Calculated properties

[PBE] monoclinic MoCoS2Se2 (Cm) (remark: doubtful: it includes the strain energy of another functional's geometry): formation energy from the elements = -0.4 eV per atom
[MACE-MPA-0 (machine-learned potential)] cubic cadmium stannate: average volume per atom = 14 Å³/atom [experimental value: Cd2SnO4 (Pbam): volume 12.51 Å³/atom (diffraction)]
[EAM (force field)] B2 AuMg (Pm-3m), +3.6% uniaxial strain along [001]: average volume per atom = 19 Å³/atom [experimental value: unstrained AuMg (Pm-3m): volume 17.48 Å³/atom (diffraction)]
[r2SCAN] CuIn (P4/mmm): average volume per atom = 17 Å³/atom
[HSE06@PBE] Ga4N3Cl3, free-standing 2D crystal, -1% uniaxial strain along a shortest lattice vector (remark: doubtful): ionisation energy = 7.4 eV
[r2SCAN+rVV10] In6TeS5, free-standing 2D crystal (remark: doubtful): ionisation energy = 6.6 eV
[PBE] WHfO4 (P-6m2) (remark: doubtful): DOS within ~0.2 eV of E_F = 0.095 states/eV per atom
[PBE] hexagonal ordered CuS0.5Se0.5 (P-6m2), at 12 GPa: cell length a = 3.794 Å, unit-cell parameter c = 16.20 Å, volumetric mass density = 5.875 g cm⁻³, mean nearest-neighbor separation = 2.230 Å, minimum first-shell distance around Cu = 2.190 Å, maximum first-shell Cu–neighbour separation r_max = 2.363 Å
[r2SCAN+D4] BiS2 (P63/mmc): average volume per atom = 24 Å³/atom
[PBEsol] PbCdSe2 (Pmn21): electron effective mass m* = 1.17 m₀
[PBE] Pb3SeTe2 (C2/m), Immm order: calculated band gap = 0.4 eV
[MACE-MPA-0+D3(BJ) (machine-learned potential)] rhombohedral AlBiO3 (R-3) (remark: doubtful: it relaxed to a cell whose proportions differ from the given one's by over 8%): average volume per atom = 14 Å³/atom